Calculated properties

We ran r2SCAN on DyNiSn (space group Pnma, orthorhombic) and found that its volume per atom is 20.1 Å³ per atom. As measured, it has a volume of 20.26 Å³/atom (diffraction).

We ran r²SCAN+rVV10 on Cd3Se2S (space group Cmc21) and found that its volume per atom is 27.2 Å³ per atom.

We ran r²SCAN+rVV10 on CuMnGaSe3 (space group Cm) and found that its volume per atom is 22.5 Å³ per atom.

When ScAu₃ (space group Pm3̄m, cubic) is calculated with r2SCAN, the volume per atom is 18.3 Å³ per atom.

We ran r2SCAN on Nb5Cu4Si4 (space group I4/m) and found that its volume per atom is 14.3 Å³ per atom. In the lab, it shows a volume of 14.38 Å³/atom (diffraction).

When NaZr₂VF₁₁ (space group C2/m, monoclinic) is calculated with r²SCAN+U, the volume per atom is 14.5 Å³ per atom.

We ran r2SCAN on HfZrN (space group P3m1, trigonal) and found that its volume per atom is 15.9 Å³ per atom.

We ran r2SCAN on Sc₃Al₅O₁₂ (space group Ia3̄d, cubic) and found that its volume per atom is 9.9 Å³ per atom.